compound; space group; system; theory; remark; result; lab value
MoFe₂Al; I4/mmm; -1.5% (001) biaxial strain; PBE; -; "unit-cell edge length a 4.130 angstrom; cell length c 5.828 angstrom; density 7.836 g/cm^3; mean NN distance 2.528 angstrom; min. Mo–1NN distance 2.528 angstrom; distance from Mo to its farthest first-shell neighbor 2.528 angstrom"; -
MnFe₂; C2/m; -0.75% uniaxial strain parallel to [100]; PBEsol; doubtful; "unit-cell edge length a 4.239 angstrom; unit-cell edge length b 2.435 angstrom; cell length c 6.008 angstrom; density 8.925 g/cm^3; mean NN distance 2.420 angstrom; min. Mn–1NN distance 2.435 angstrom"; -
BaSrNbTiO6; P4mm; +1.2% biaxial strain in the (001) plane; PBEsol; -; "unit-cell edge length a 4.049 angstrom; cell length c 7.936 angstrom; density 5.892 g/cm^3; mean NN distance 2.149 angstrom; min. O–1NN distance 1.941 angstrom; distance from O to its farthest first-shell neighbor 2.025 angstrom"; -
GeBi₃SbTe₇; P3m1; -1.5% (0001) biaxial strain; rev-vdW-DF2; -; "unit-cell edge length a 4.302 angstrom; cell length c 24.32 angstrom; density 7.304 g/cm^3; mean NN distance 3.050 angstrom; min. Bi–1NN distance 3.063 angstrom; distance from Bi to its farthest first-shell neighbor 3.264 angstrom"; -
HfCo₄Al₈; I4/mmm; +4.5% (110) biaxial strain; PBEsol; -; "unit-cell edge length a 8.430 angstrom; cell length c 5.234 angstrom; density 5.639 g/cm^3; mean NN distance 2.517 angstrom; min. Hf–1NN distance 2.811 angstrom; distance from Hf to its farthest first-shell neighbor 3.349 angstrom"; -
Hf₂Zr₃TaN₆; P3m1; -3% (0001) biaxial strain; r²SCAN; -; "unit-cell edge length a 3.033 angstrom; cell length c 16.73 angstrom; density 11.16 g/cm^3; mean NN distance 2.219 angstrom; min. N–1NN distance 2.196 angstrom; distance from N to its farthest first-shell neighbor 2.297 angstrom"; -
PbCl₂; -; sheet; PBEsol; -; "unit-cell edge length a 4.290 angstrom; mean NN distance 2.893 angstrom; separation of the outermost nuclei along the surface normal 2.989 angstrom; min. Pb–1NN distance 2.893 angstrom; distance from Pb to its farthest first-shell neighbor 2.893 angstrom"; -
BaAs₂V₂O₈; R-3; -; PBE+U; -; "unit-cell edge length a 5.106 angstrom; cell length c 24.34 angstrom"; -
GeSi₂N₄; P2₁/m; under 10 GPa; PBEsol; -; "unit-cell edge length a 7.618 angstrom; unit-cell edge length b 2.928 angstrom; cell length c 7.666 angstrom; density 4.126 g/cm^3; mean NN distance 1.727 angstrom; min. N–1NN distance 1.710 angstrom"; -
HfTi₂IrSi₄; Pm; +3% (001) biaxial strain; PBEsol; -; "unit-cell edge length a 5.126 angstrom; unit-cell edge length b 3.893 angstrom; cell length c 6.072 angstrom; density 7.935 g/cm^3; mean NN distance 2.547 angstrom; min. Ti–1NN distance 2.522 angstrom"; -
MnNbSi2; P21; +0.8% uniaxial strain along [010]; PBEsol; -; "unit-cell edge length a 4.738 angstrom; unit-cell edge length b 4.844 angstrom; cell length c 4.763 angstrom; density 6.202 g/cm^3; mean NN distance 2.385 angstrom; min. Mn–1NN distance 2.289 angstrom"; -
Gd₈CoGa₃; P6₃mc; -; PBE+U; -; "unit-cell edge length a 10.17 angstrom; cell length c 7.087 angstrom"; -
TaCo₃; R-3m; +1.2% (0001) biaxial strain; PBEsol; -; "unit-cell edge length a 5.151 angstrom; cell length c 18.36 angstrom; density 12.68 g/cm^3; mean NN distance 2.467 angstrom; min. Ta–1NN distance 2.538 angstrom; distance from Ta to its farthest first-shell neighbor 2.581 angstrom"; "unstrained TaCo3 (α, Cu3Au type, Pm-3m): density = 12.25 g/cm³ (X-ray density, metastable phase, X-ray diffraction); unstrained TaCo3 (R-3m): a = 5.186, c = 18.87 Å (diffraction)"
PSe; P-3m1; +0.75% uniaxial strain parallel to [11-20]; PBE+D3(BJ); -; "unit-cell edge length a 3.586 angstrom; cell length c 20.71 angstrom; density 4.726 g/cm^3; mean NN distance 2.504 angstrom; min. P–1NN distance 2.351 angstrom; distance from P to its farthest first-shell neighbor 2.655 angstrom"; -
ZrWGa₆; C2/m; -2% (010) biaxial strain; PBE; -; "unit-cell edge length a 9.450 angstrom; unit-cell edge length b 3.935 angstrom; cell length c 7.528 angstrom; density 8.954 g/cm^3; mean NN distance 2.704 angstrom; min. W–1NN distance 2.673 angstrom"; -
orthorhombic NiGe; Pnma; +1% biaxial strain in the (001) plane; PBE; -; "unit-cell edge length a 5.455 angstrom; unit-cell edge length b 3.513 angstrom; cell length c 5.791 angstrom; density 7.859 g/cm^3; mean NN distance 2.362 angstrom; min. Ni–1NN distance 2.362 angstrom"; NiGe (Pnma): a = 5.4, b = 3.45, c = 5.85 Å (powder, X-ray diffraction, on the paper's own axes)
Ba₃B₂Mn₃O₁₂; P-62m; -; PBE+U; -; "unit-cell edge length a 8.685 angstrom; cell length c 3.862 angstrom"; -
La₂RuAlO₆; P4/mmm; under 4 GPa; PBE; -; "unit-cell edge length a 5.506 angstrom; cell length c 3.827 angstrom; density 7.182 g/cm^3; mean NN distance 2.056 angstrom; mean Ru-site bond distance (CN = 6) 1.986 angstrom"; -
Bi2Te3-type In₂Te₃; -; -; PBE+D3(BJ); -; "unit-cell edge length a 4.284 angstrom; cell length c 28.29 angstrom; density 6.784 g/cm^3; mean NN distance 2.950 angstrom; min. NN distance for In 2.905 angstrom"; "a = 4.27, c = 29.65 Å (tetradymite type, high-pressure phase); In2Te3 (F-43m): density = 5.8 g/cm³"
Ru₁₁Pt; Pmm2; +0.75% uniaxial strain parallel to [100]; r²SCAN; -; "unit-cell edge length a 2.729 angstrom; unit-cell edge length b 12.84 angstrom; cell length c 4.686 angstrom; density 13.22 g/cm^3; mean NN distance 2.626 angstrom; min. Pt–1NN distance 2.686 angstrom"; -
Sr2SnZrS2O4; I4/m; -; LDA; -; "unit-cell edge length a 5.719 angstrom; cell length c 9.970 angstrom; density 5.228 g/cm^3; mean NN distance 2.303 angstrom"; -
NaMgSb; P4/nmm; -; PBE; -; "unit-cell edge length a 4.658 angstrom; cell length c 7.696 angstrom; density 3.363 g/cm^3; mean NN distance 3.010 angstrom; min. Mg–1NN distance 2.914 angstrom; distance from Mg to its farthest first-shell neighbor 3.598 angstrom"; a = 4.653 Å
InAlSb2; R3m; -; PBE; -; "unit-cell edge length a 4.545 angstrom; cell length c 22.28 angstrom; density 4.815 g/cm^3; mean NN distance 2.740 angstrom; min. Sb–1NN distance 2.692 angstrom; distance from Sb to its farthest first-shell neighbor 2.867 angstrom"; -
Ni2Ge; P63/mmc; -; PBEsol; -; "unit-cell edge length a 3.977 angstrom; cell length c 5.018 angstrom; density 9.183 g/cm^3; mean NN distance 2.367 angstrom"; a = 3.96 Å (NiAs type)
Hf₂GeSiTe₂; P-4m2; +1% (001) biaxial strain; PBEsol; -; "unit-cell edge length a 3.738 angstrom; mean NN distance 2.783 angstrom; min. Si–1NN distance 2.643 angstrom; distance from Si to its farthest first-shell neighbor 2.804 angstrom"; -
ZrTiO₂S₂; Cmmm; -; PBEsol; -; "unit-cell edge length a 6.718 angstrom; unit-cell edge length b 8.721 angstrom; cell length c 3.134 angstrom; density 4.254 g/cm^3; mean NN distance 2.162 angstrom"; -
GeSiO4; C2; -; PBE; -; "unit-cell edge length a 5.046 angstrom; unit-cell edge length b 8.984 angstrom; cell length c 8.544 angstrom; density 2.826 g/cm^3; mean NN distance 1.658 angstrom; angle β between the conventional lattice vectors a and c 91.40 deg"; -
NaMnSbO₄; P4₃22; -; PBE+U; -; "unit-cell edge length a 6.490 angstrom; cell length c 8.740 angstrom"; -
LaAlO₃; Imma; -1% uniaxial strain parallel to [001]; PBEsol; -; "unit-cell edge length a 5.343 angstrom; unit-cell edge length b 7.566 angstrom; cell length c 5.309 angstrom; density 6.620 g/cm^3; mean NN distance 2.004 angstrom; min. La–1NN distance 2.446 angstrom"; unstrained LaAlO3 (rhombohedral perovskite, R-3c): density = 6.51 g/cm³
Rb₄SnO₄; P-1; +2% uniaxial strain parallel to [100]; PBE; -; "unit-cell edge length a 7.046 angstrom; unit-cell edge length b 7.003 angstrom; cell length c 10.11 angstrom; density 4.058 g/cm^3; mean NN distance 2.367 angstrom; min. Rb–1NN distance 2.797 angstrom"; Rb4SnO4 (P-1): a = 6.773, b = 6.776, c = 10.122 Å (diffraction, on the paper's own axes)
Rb₃ErV₂O₈; P-3m1; -; PBE+U; -; "unit-cell edge length a 6.059 angstrom; cell length c 8.001 angstrom"; -
Ti4GeSi7; C2; +2% uniaxial strain along [001]; r²SCAN; -; "unit-cell edge length a 8.520 angstrom; unit-cell edge length b 8.279 angstrom; cell length c 4.906 angstrom; density 4.421 g/cm^3; mean NN distance 2.535 angstrom; min. Si–1NN distance 2.502 angstrom"; -